Ga-II (I-43d, No. 220) ((111) in-plane biaxial strain of -1%) was studied in PBE+D4, where its N(E) within ~0.2 eV of E<sub>F</sub> equals 0.396 states/eV per atom.
BiTaSe<sub>4</sub> (Cmmm, No. 65) was studied in r²SCAN+rVV10, where its N(E) within ~0.2 eV of E<sub>F</sub> equals 0.163 states/eV per atom.
Within DFT (PBEsol), Gd<sub>2</sub>SbO<sub>2</sub> (I4/mmm, No. 139) is found to have a volumetric mass density of 7.928 g cm⁻³, an average nearest-neighbor distance of 2.487 Å, an a-axis lattice constant of 3.844 Å, a lattice parameter c of 13.28 Å and a ⟨d⟩ from the Sb site to its 20 NNs of 3.694 Å. As measured, it has a = 3.89 Å (single crystal, 293 K, single-crystal X-ray diffraction).
cubic SrHfO<sub>3</sub> (Pm-3m, No. 221) was studied in GW (G₀W₀@PBE), where its theoretical band gap E<sub>g</sub> equals 5.48 eV. When it is measured, the band gap is 6.1 eV (cubic perovskite).
Cs<sub>2</sub>Pb<sub>2</sub>ClBr<sub>5</sub> (Fmm2, No. 42) was studied in DFT-LDA (remark: without LO-TO splitting), where its highest Γ-point phonon frequency equals 198 cm^-1.
LuB<sub>3</sub>O<sub>6</sub> (C2, No. 5) was studied in DFT (PBE), where its m<sub>e</sub>* equals 0.61 mₑ.
Within PBEsol+D3, ordered Mg<sub>0.5</sub>Zn<sub>0.5</sub>Se (P3m1, No. 156) (under uniaxial strain of +2.25% in the [0001] direction, other dimensions fixed) is found to have an E<sub>strain</sub> of 3.740 meV/atom and a tension-positive uniaxial stress of 2.100 GPa.
LaScAl2O6 (P4/mmm) (on the lattice of LaYAl2O6) was studied in RPBE, where its theoretical E<sub>g</sub> (direct) equals 2.408 eV.